We ran SevenNet-l3i5 (machine-learned potential) on tetragonal NaAuF4 [I4/mcm] (remark: without LO-TO splitting) and found that its highest zone-center phonon frequency is 537 cm-1.

We ran HSE06 on orthorhombic In4AlPAs4 [Imm2] (uniaxially strained by +3% along [100], zero transverse strain) (remark: without LO-TO splitting) and found that its highest zone-center phonon frequency is 345 cm-1.

When SrBi2S6 [P-31m] (+2% uniaxial strain along [1-100]) is calculated with r2SCAN (remark: without LO-TO splitting), the highest zone-center phonon frequency is 301 cm-1.

We ran LDA on trigonal ZnNbF6 [P312] (+2.4% equibiaxial strain in (0001)) (remark: without LO-TO splitting) and found that its highest zone-center phonon frequency is 624 cm-1.

We ran SG4 on SrSiO3 [Pm-3m] (at 5 GPa) (remark: without LO-TO splitting) and found that its highest zone-center phonon frequency is 653 cm-1.

When cubic BaFeO3 (at a pressure of 1.5 GPa) is calculated with PBEsol (remark: without LO-TO splitting), the highest zone-center phonon frequency is 455 cm-1.

We ran PBEsol on orthorhombic SrAgIn [Imm2] (-2.25% equibiaxial strain in (001)) (remark: without LO-TO splitting) and found that its highest zone-center phonon frequency is 144 cm-1.

We ran PET-MAD-S 1.6 (machine-learned potential) on monoclinic Ta2W2Mo [C2/m] (remark: without LO-TO splitting) and found that its highest zone-center phonon frequency is 190 cm-1.

We ran PBEsol on monoclinic Y2IrGa3 [Cm] (remark: without LO-TO splitting) and found that its highest zone-center phonon frequency is 224 cm-1.

When tetragonal SrNiGa3 [I4mm] is calculated with PBEsol (remark: without LO-TO splitting), the highest zone-center phonon frequency is 228 cm-1.

When orthorhombic BaAu2SnSe4 [I222] is calculated with PET-MAD-S 1.6 (machine-learned potential) (remark: without LO-TO splitting), the highest zone-center phonon frequency is 224 cm-1.

We ran HSE06 on NaCl-type CdS (+1% equibiaxial strain in (110)) (remark: without LO-TO splitting) and found that its highest zone-center phonon frequency is 128 cm-1. In the lab, CdS (F-43m) shows a highest zone-centre phonon of 246 cm⁻¹ (film, 4.1 nm, 100 K, in situ resonant Raman).

We ran PET-OMat-S (machine-learned potential) on rhombohedral Y5B [R-3m] (remark: without LO-TO splitting) and found that its highest zone-center phonon frequency is 453 cm-1.

When rhombohedral ordered VSi0.75Ge0.25 [R3] is calculated with HSE06 (remark: without LO-TO splitting), the highest zone-center phonon frequency is 469 cm-1.

We ran PBEsol on orthorhombic NbCo5 [Cmmm] (lattice fixed to that of NbIr5) (remark: without LO-TO splitting) and found that its highest zone-center phonon frequency is 161 cm-1.

We ran PBEsol on tetragonal perovskite PbTiO3 (-1% strain applied along the [100] axis) (remark: without LO-TO splitting) and found that its highest zone-center phonon frequency is 698 cm-1. Measurements on unstrained PbTiO3 (tetragonal perovskite, P4mm) find a highest zone-centre phonon of 626.8 cm⁻¹ (ceramic, 300 K, unpolarised Raman).

We ran GFN1-xTB (tight binding) on rhombohedral AlP3 [R-3m] (remark: without LO-TO splitting) and found that its highest zone-center phonon frequency is 351 cm-1.

When tetragonal Ti2Ta2Ru [I4/mmm] is calculated with PET-OMat-S (machine-learned potential) (remark: without LO-TO splitting), the highest zone-center phonon frequency is 307 cm-1.

When rhombohedral AgCl3 [R-3m] is calculated with r2SCAN (remark: without LO-TO splitting), the highest zone-center phonon frequency is 276 cm-1.

When hexagonal CaMgGe [P6_3/mmc] is calculated with HSE06 (remark: without LO-TO splitting), the highest zone-center phonon frequency is 306 cm-1.

We ran MACE-MPA-0 (machine-learned potential) on orthorhombic LaYMn2Fe2P4 [C222] (remark: without LO-TO splitting) and found that its highest zone-center phonon frequency is 359 cm-1.

We ran rVV10 on monoclinic ordered TiS0.5Se1.5 [C2/m] (remark: without LO-TO splitting) and found that its highest zone-center phonon frequency is 326 cm-1.

When tetragonal NbZn2Al3 [P4/mmm] is calculated with PET-OMAD-S (machine-learned potential) (remark: without LO-TO splitting), the highest zone-center phonon frequency is 298 cm-1.

We ran PBEsol on orthorhombic NaIn2Br3 [Immm] (remark: without LO-TO splitting) and found that its highest zone-center phonon frequency is 149 cm-1.